First-principles data

At the PW91 level, SiSn [C2/c] (+1% biaxial strain in the (001) plane, other dimensions held) shows a computed band gap of 0.19 eV.

According to DFT-PBEsol, intermetallic NiCuAl<sub>3</sub> [I4mm, No. 107] has a formation energy of -0.31 eV per atom.

In the lab, unstrained BaTiO3 (R3m) shows a = 5.654, c = 6.954 Å (diffraction). In the lab, unstrained BaTiO3 (tetragonal, P4mm) shows a density of 6.01 g/cm³ (single crystal). At the DFT-PBEsol level, rhombohedral barium metatitanate [R3m, No. 160] (-3% uniaxial strain along [0001]) shows a lattice constant a of 5.675 Å, a lattice constant c of 6.732 Å, a density of 6.186 g/cm³, a mean distance to the nearest neighbour of 2.077 Å, a shortest distance from Ba to its first shell of neighbours of 2.741 Å and a longest distance from Ba to its first shell of neighbours of 2.838 Å.

At the optB88-vdW level, the scandium niobium boride ScNbB<sub>4</sub> [Pmmm, No. 47] (remark: doubtful: it includes the strain energy of another functional's geometry) shows a formation energy of -0.94 eV per atom.

According to PBE+D3(BJ), the cadmium tin oxide CdSnO<sub>2</sub> [P4mm, No. 99] has a density of 6.398 g/cm³, a mean distance to the nearest neighbour of 2.220 Å, a lattice constant a of 3.972 Å, a lattice constant c of 4.327 Å and a mean distance from the Cd site to its 4 nearest neighbours of 2.230 Å.

Measurements on unstrained CdS (F-43m) find a volume of 24.81 Å³/atom (diffraction). According to PET-OMAD-S (machine-learned potential), cubic cadmium monosulfide [F-43m, No. 216] (-1% biaxial strain in the (110) plane) has a volume of 24.5 Å³ per atom.

Measurements on WSe2 (P63/mmc) find a band gap of 1.2 eV (n-type). At the HSE06@PBE level, 2H-tungsten(IV) selenide shows a computed band gap of 1.39 eV.

Measurements on unstrained Ba2ZrTiO6 (alloy, Pm-3m) find a band gap of 3.3 eV (diffuse reflectance). According to r2SCAN+rVV10, the barium zirconium titanium oxide Ba<sub>2</sub>ZrTiO<sub>6</sub> [P4/mmm, No. 123] (+4.5% uniaxial strain along [001]) has a computed band gap of 2.29 eV.